{"compound": "Ca2Sn4Se3S3", "space_group": "P2/m", "method": "LDA", "calculated minimum vertical band gap [eV]": 0.225}
{"compound": "orthorhombic Bi₂Se₃", "system": "sheared by +0.75% between the [010] and [001] axes", "experimental value": "unstrained Bi2Se3 (R-3m): optical gap = 0.29 eV (295 K, onset of interband absorption in infrared transmittance)", "method": "PBE0-1/3", "calculated minimum vertical band gap [eV]": 2.636}
{"compound": "PbGe₃SSe₃", "space_group": "Cm, monoclinic", "system": "-2.25% uniaxial strain parallel to [010]", "method": "WC", "calculated minimum vertical band gap [eV]": 0.387}
{"compound": "Cd₃Mg₃S₂Se₄", "space_group": "P3m1, trigonal", "system": "-3% uniaxial strain parallel to [11-20]", "method": "HSE06", "calculated minimum vertical band gap [eV]": 2.127, "hole effective mass (harmonic mean over directions) [m0]": 0.516, "total energy per atom referenced to zero strain [meV atom⁻¹]": 3.929, "uniaxial normal stress (compression negative) [GPa]": -1.537}
{"compound": "Bi₂Sb₂SeTe₅", "space_group": "Cm, monoclinic", "system": "sheared by +1.5% between the [100] and [010] axes", "method": "HSE06@PBE", "calculated minimum vertical band gap [eV]": 0.578}
{"compound": "NaMgAsI₆", "space_group": "P312, trigonal", "method": "HSE06", "calculated minimum vertical band gap [eV]": 3.034}
{"compound": "TiSHCl", "space_group": "R3m", "method": "HSE06+D3", "calculated minimum vertical band gap [eV]": 2.346, "median of the energy distribution of optical transitions [eV]": 5.671}
{"compound": "InAlWO₆", "space_group": "P-31c, trigonal", "system": "(11-20) in-plane biaxial strain of +2.4%", "method": "PBE0", "calculated minimum vertical band gap [eV]": 4.924}